Simulation summary

[HSE06] tetragonal AgGaSe₂ (#115): computed electronic band gap = 0.95 eV [observed: AgGaSe2 (I-42d): band gap = 1.7 eV (optical absorption edge)]
[r2SCAN] orthorhombic ordered In₀.₄Al₀.₆P (#44): volume = 22.4 Å³ per atom
[PBEsol] monoclinic ordered Cs₀.₂₅Rb₀.₂₅K₀.₅Br (#10): low-frequency dielectric constant = 5.6
[r2SCAN] Mg2CdZn3O6 (P3m1), +1.6% biaxial strain in the (10-10) plane, other dimensions held: lowest q = 0 optical phonon frequency ν_opt (minus sign if imaginary) = 57.30 1/cm, average ε_∞ = 4.334, static refractive index n(0) averaged over directions = 2.082
[PET-OMAD-S (machine-learned potential)] ScPd6Sb (P4/mmm): elastic stiffness coefficient c44 = 80.18 GPa, polycrystalline Poisson's ratio ν (Hill average) = 0.318, longitudinal acoustic velocity (polycrystalline average) = 4.810 km/s, transverse wave speed c_T in a polycrystalline solid = 2.485 km/s, Debye temperature derived from elastic moduli = 332.0 K
[PBEsol] rhombohedral In₂B₂P₃Sb (#160) (remark: without LO-TO splitting): highest-frequency Γ mode without LO–TO splitting = 733 1/cm
[PBEsol] tetragonal SrGa₂SiN₄ (#121): conduction-band effective mass = 0.20 m_0
[WC] cubic MgPdCuGa (#216): density of electronic states g(E) within roughly 0.2 eV on either side of the Fermi level = 0.301 states/eV per atom, average electron speed at the Fermi level = 10.86 10⁵ m/s
[PET-OMAD-S (machine-learned potential)] HfZr3Ge4 (Cm): arithmetic mean of the Voigt and Reuss shear moduli = 67.93 GPa, isotropic Young's modulus in the Voigt–Reuss–Hill (VRH) scheme = 172.3 GPa, max. Γ phonon freq. (computed cell) = 252.1 1/cm, mixing enthalpy with respect to Cmcm ZrGe and Cmcm HfGe = -0.725 meV/atom, polycrystalline Poisson's ratio ν (Hill average) = 0.268, longitudinal acoustic velocity (polycrystalline average) = 5.033 km/s
[r2SCAN] orthorhombic NbTaV (#74), +4.5% shear strain between [100] and [001] (remark: without LO-TO splitting): highest-frequency Γ mode without LO–TO splitting = 331 1/cm
[PBEsol] YScCu2Ga2 (P-3m1), at 9 GPa: computed electronic band gap = 0.00 eV
[r2SCAN+rVV10] tetragonal ordered Hg₀.₂₅Mg₀.₇₅O (#115): volume = 13.0 Å³ per atom
[HSE06] cubic Zr₄CN₃ (#221): volume = 12.1 Å³ per atom
[PET-OMAD-S (machine-learned potential)] ScZr3C (Pm-3m): bulk modulus B_0 = 113 GPa
[HSE12s] tetragonal Li₃InMn₄Sn₄ (#107): magnetic moment = 1.44 Bohr magnetons per atom
[PBEsol] Co2GaAl (Fm-3m): bulk resistivity at room temperature = 5.4 μΩ·cm
[WC] cubic BaMgZnAl (#216), at 1.5 GPa (remark: without LO-TO splitting): highest-frequency Γ mode without LO–TO splitting = 214 1/cm
[PBEsol] monoclinic Sc₃Al₃P₂O₆ (#12): computed electronic band gap = 1.09 eV
[HSE12s] tetragonal CaMgZn (#107) (remark: doubtful: it relaxed to a cell whose proportions differ from the given one's by over 8%): volume = 24.9 Å³ per atom
[HSE06] orthorhombic SiGe₂S₆ (#43): computed electronic band gap = 3.47 eV
[PBEsol] rhombohedral Pb₂CdSnTe₄ (#160): volume = 31.1 Å³ per atom
[LDA] B1 GaN, +3% biaxial strain in the (110) plane: lowest q = 0 optical phonon frequency ν_opt (minus sign if imaginary) = -52.05 1/cm
[PBEsol] rhombohedral NaLuPoTe (#160), 1 + 1 superlattice: low-frequency dielectric constant = 16.9
[PBEsol] trigonal NiCu₃Mg₂ (#164), on the lattice of NiCu3Al2 (remark: without LO-TO splitting): highest-frequency Γ mode without LO–TO splitting = 343 1/cm